First-principles data

RuCrCN (space group P-6m2) (on the lattice of RuMoCN) was studied in PW91 (remark: doubtful), where its electronic DOS in a window of about ±0.2 eV centered on the Fermi energy equals 0.728 states/eV per atom.

Within GGA-PBEsol, Fe5Co6Pt2Ni (space group P4mm) (+1.5% uniaxial strain along [110]) is found to have a calculated band-gap energy of 0.0 eV.

Within GGA-PBE, W3FeCo2C (space group Fd-3m) is found to have a cell volume per atom of 12 A^3/atom.

Al$_{2}$PAs (space group R3m) was studied in GGA-PBEsol, where its bulk modulus B equals 79 GPa.

Within PBE+D3(BJ), In$_{4}$Se$_{3}$S (space group P3m1) (P3m1 order with 0% unlike pairs) is found to have a calculated density of 5.356 g/cm^3, a nearest-neighbor distance averaged over all atoms of 2.624 Å, a length of lattice vector a of 3.987 Å and a unit-cell edge length c of 32.80 Å.

La2YAlO6 (space group P3m1) was studied in GGA-PBE (remark: without LO-TO splitting), where its highest optical phonon frequency at Γ equals 714 cm^-1.

Within GGA-PBEsol, zinc-blende BP (space group F-43m) (+1.5% biaxial strain in the (001) plane) (remark: without LO-TO splitting) is found to have a highest optical phonon frequency at Γ of 809 cm^-1. In experiments on unstrained BP (zinc blende, F-43m), the highest zone-centre phonon is 794 cm⁻¹ (300 K, Raman scattering).

SnO2 (space group Fddd) was studied in GGA-PBEsol, where its calculated band-gap energy equals 2.1 eV. Measurements on SnO2 (phase not stated) find a band gap of 3.6 eV (macroscopic bulk).

Within GGA-PBEsol, CaH2 (space group Fm-3m) (at 3 GPa) is found to have a cell volume per atom of 12 A^3/atom. Measurements on CaH2 (Pnma) at ambient pressure find a volume of 12.23 Å³/atom (293 K, diffraction).

Within r²SCAN, MoSi$_{3}$C$_{4}$ (space group P3m1) (remark: doubtful: the average over energy may be far from the value at the Fermi level itself, and can even change the other way) is found to have an electronic DOS in a window of about ±0.4 eV centered on the Fermi energy of 0.213 states/eV per atom.

Within r²SCAN, W4GeSi7 (space group Amm2) (at 8 GPa) is found to have a cell volume per atom of 13 A^3/atom.

Within GGA-PBEsol, MgPtMnO$_{4}$ (space group Imma) (spins ferromagnetic) is found to have a magnetization M of 0.4 μB/atom.

Within PBE+U, K$_{2}$Ni$_{3}$Si$_{5}$O$_{14}$ (space group P-1) is found to have a magnetization M of 0.2 μB/atom.

Cu$_{2}$InGaO$_{4}$ (space group P-3m1) (-2.4% biaxial strain in the (0001) plane) was studied in GGA-PBE, where its strain energy E$_{s}$ equals 9.720 meV/atom and its mean biaxial stress (tension positive) equals -5.281 GPa.

Within PBE+D3(BJ), Se (space group P3$_{1}$21) (+1.5% biaxial strain in the (0001) plane) (remark: without LO-TO splitting) is found to have a highest optical phonon frequency at Γ of 206 cm^-1. In experiments on unstrained Se (trigonal, P3121), the highest zone-centre phonon is 237 cm⁻¹ (A1 Raman).

ZnB₄Ge (space group Pmmm) was studied in DFT-LDA, where its electronic DOS in a window of about ±0.2 eV centered on the Fermi energy equals 0.215 states/eV per atom.

Within PBE+D3, Zn$_{2}$SSe (space group P-4m2) (remark: doubtful) is found to have a structural energy difference relative to the P3m1 form of -28.53 meV/atom.

Within MS2, an ultrathin sheet of MoSe$_{2}$ is found to have a lowest zone-centre optic mode frequency (negative when imaginary) of 169.4 cm^-1.

Sb4S2TeSeI4 (space group Pm) was studied in MS2, where its harmonic mean of the directional hole effective masses equals 1.668 mₑ.

cubic perovskite PbTiO$_{3}$ (started as Pm-3m) was studied in r²SCAN, where its structural energy difference relative to the P4mm form equals 21.85 meV/atom.

Within GGA-PBE, TaNbRu$_{2}$ (space group P4/mmm) (-2.4% biaxial strain in the (001) plane) (remark: doubtful) is found to have a strain energy E$_{s}$ of 16.80 meV/atom.

Within GGA-PBEsol, rutile (TiO$_{2}$) is found to have an elastic stiffness constant C$_{33}$ of 500.1 GPa, an elastic stiffness constant C$_{44}$ of 120.0 GPa and a ν (Hill average) of 0.289. In the lab, it shows a C33 of 484 GPa (rutile, single crystal, 293 K), a C44 of 123.9 GPa (rutile, single crystal) and a Poisson's ratio of 0.27 (rutile, isotropic average).

InHF (space group F-43m) was studied in GGA-PBE, where its cell volume per atom equals 15 A^3/atom.

Within GGA-PBEsol, B$_{5}$P$_{3}$As$_{2}$ (space group R3m) (remark: without LO-TO splitting) is found to have a highest optical phonon frequency at Γ of 793 cm^-1.

Within PBE+D3, wurtzite InN (space group P6$_{3}$mc) (+3% biaxial strain in the (0001) plane) is found to have a lowest zone-centre optic mode frequency (negative when imaginary) of 81.44 cm^-1.

Within GGA-PBEsol, RuCo$_{2}$NiSi$_{8}$ (space group Cmmm) (at 5 GPa) is found to have a cell volume per atom of 13 A^3/atom.

LiLu$_{2}$Pt (space group Fm-3m) was studied in SCAN, where its cell volume per atom equals 19 A^3/atom.

Within PET-OMat-S (machine-learned potential), HfVN$_{2}$ (space group P-6m2) (+1.2% biaxial strain in the (0001) plane) (remark: without LO-TO splitting) is found to have a highest optical phonon frequency at Γ of 662 cm^-1.

Mn$_{2}$Pt$_{3}$Ni$_{3}$ (space group P4mm) was studied in vdW-DF-C09 (remark: doubtful: it includes the strain energy of another functional's geometry), where its ΔH$_{f}$ equals -0.2 eV/atom.

ZnSiN$_{2}$ (space group R3m) (+1.6% biaxial strain in the (0001) plane) was studied in PBE+D3(BJ) (remark: without LO-TO splitting), where its highest optical phonon frequency at Γ equals 988 cm^-1.

Within GGA-PBEsol, Pb$_{5}$Se$_{4}$Te (space group C2/m) is found to have a ΔH$_{f}$ of -0.5 eV/atom.

Within GGA-PBEsol, Hf$_{2}$ZrGeSi$_{2}$N$_{8}$ (space group C2) (remark: doubtful) is found to have a harmonic mean of the directional hole effective masses of 1.389 mₑ.